{"formula": "ordered SnS₀.₂₅Se₀.₇₅", "sg": "P4/mmm, no. 123", "xc": "revTPSS", "enthalpy of formation [eV per atom]": -0.48}
{"formula": "Li6WO6", "sg": "R-3", "xc": "r2SCAN", "enthalpy of formation [eV per atom]": -2.26}
{"formula": "Co2NiSi2", "sg": "P-4c2", "xc": "PBE", "enthalpy of formation [eV per atom]": -0.13}
{"formula": "Mo6SbTe8", "sg": "R-3", "xc": "r2SCAN", "remark": "doubtful: it includes the strain energy of another functional's geometry", "enthalpy of formation [eV per atom]": -0.18}
{"formula": "ordered GaAs₀.₇₅Sb₀.₂₅", "sg": "Amm2, no. 38", "xc": "PET-MAD-S 1.6+D3(BJ) (machine-learned potential)", "enthalpy of formation [eV per atom]": -0.36}
{"formula": "CrB-type SrSi", "sg": "Cmcm, no. 63", "xc": "PBE", "enthalpy of formation [eV per atom]": -0.47, "experiment": "formation enthalpy -103.4 kJ/mol (powder, 298 K, Knudsen effusion mass spectrometry and weight loss)"}
{"formula": "Sn₂NiCu₂Ag₃", "sg": "R3m, no. 160", "xc": "MACE-MPA-0 (machine-learned potential)", "enthalpy of formation [eV per atom]": 0.11}
{"formula": "ScAsO₄", "sg": "I4̄, no. 82", "xc": "PBEsol", "enthalpy of formation [eV per atom]": -2.21}
{"formula": "AlGa₂In₃Sb₆", "sg": "C222, no. 21", "xc": "PBEsol", "enthalpy of formation [eV per atom]": -0.09}
{"formula": "beta-GaSe", "sg": "P63/mmc", "case": "started as P63/mmc", "xc": "PBE+D3(BJ)", "enthalpy of formation [eV per atom]": -0.56, "experiment": "GaSe (phase not stated): formation enthalpy -38 kcal/mol (298 K)"}
{"formula": "V₂AgSb₃", "sg": "P4̄m2, no. 115", "xc": "r2SCAN", "enthalpy of formation [eV per atom]": 0.02}
{"formula": "GaCuTe₂", "sg": "I4₁/amd, no. 141", "xc": "PBEsol+D3(BJ)", "remark": "doubtful: it includes the strain energy of another functional's geometry", "enthalpy of formation [eV per atom]": -0.10, "experiment": "GaCuTe2 (I-42d): formation enthalpy -168.2 kJ/mol"}
{"formula": "SnCoCuAg", "sg": "F4̄3m, no. 216", "xc": "PBE", "enthalpy of formation [eV per atom]": 0.21}
{"formula": "cubic HfSrO₃", "xc": "PBE", "remark": "doubtful: it includes the strain energy of another functional's geometry", "enthalpy of formation [eV per atom]": -3.44, "experiment": "HfSrO3 (monoclinic): formation enthalpy -1783.6 kJ/mol (298 K)"}
{"formula": "ZnNiTe₃O₈", "sg": "C2, no. 5", "xc": "PBE+U", "enthalpy of formation [eV per atom]": -1.53}
{"formula": "Ni₂Fe", "sg": "I4/mmm, no. 139", "xc": "PET-OMat-S (machine-learned potential)", "enthalpy of formation [eV per atom]": -0.05}
{"formula": "Hf2ZrTiO8", "sg": "Cmmm", "xc": "r2SCAN", "enthalpy of formation [eV per atom]": -3.70}
{"formula": "SrCd2CO", "sg": "P3m1", "xc": "PBEsol", "enthalpy of formation [eV per atom]": -0.27}
{"formula": "B2NSb", "sg": "P-6m2", "xc": "MS2", "remark": "doubtful: it includes the strain energy of another functional's geometry", "enthalpy of formation [eV per atom]": 1.70}
{"formula": "AlLu₄LiSe₈", "sg": "F4̄3m, no. 216", "xc": "PBE", "remark": "doubtful: it includes the strain energy of another functional's geometry", "enthalpy of formation [eV per atom]": -1.59}
{"formula": "HfSSe", "sg": "P3m1, no. 156", "xc": "PET-OMAD-S+D3(BJ) (machine-learned potential)", "enthalpy of formation [eV per atom]": -1.51}
{"formula": "Nb₅N₆", "sg": "P6₃/mcm, no. 193", "xc": "PBEsol", "remark": "doubtful: it includes the strain energy of another functional's geometry", "enthalpy of formation [eV per atom]": -1.37}
{"formula": "Pb3Hg2Te5", "sg": "C2/m", "xc": "PBEsol", "enthalpy of formation [eV per atom]": -0.21}
{"formula": "Ba3Hf3Al2N2", "sg": "P-4m2", "xc": "PBEsol", "remark": "doubtful: it includes the strain energy of another functional's geometry", "enthalpy of formation [eV per atom]": -0.22}
{"formula": "Li₂FCl", "sg": "P4/mmm, no. 123", "xc": "PBEsol", "enthalpy of formation [eV per atom]": -2.25}
{"formula": "CrNb₂Mg₂O₈", "sg": "C2/c, no. 15", "xc": "PBE+U", "enthalpy of formation [eV per atom]": -2.91}
{"formula": "SnPb₂SeTe₂", "sg": "Cm, no. 8", "xc": "r2SCAN", "enthalpy of formation [eV per atom]": -0.46}
{"formula": "CoInFeO4", "sg": "Imma", "xc": "PBE+U", "enthalpy of formation [eV per atom]": -1.67}
{"formula": "Fe₂AsI", "sg": "P6̄m2, no. 187", "xc": "PBE", "remark": "doubtful: it includes the strain energy of another functional's geometry", "enthalpy of formation [eV per atom]": 0.24}
{"formula": "NbMoSi₄", "sg": "Amm2, no. 38", "xc": "LAK", "remark": "doubtful: it includes the strain energy of another functional's geometry", "enthalpy of formation [eV per atom]": -0.11}
{"formula": "AgCo", "sg": "P6̄m2, no. 187", "xc": "PBEsol", "enthalpy of formation [eV per atom]": 0.46}
{"formula": "PtCo₂Si₆", "sg": "Immm, no. 71", "xc": "PBEsol", "enthalpy of formation [eV per atom]": -0.57}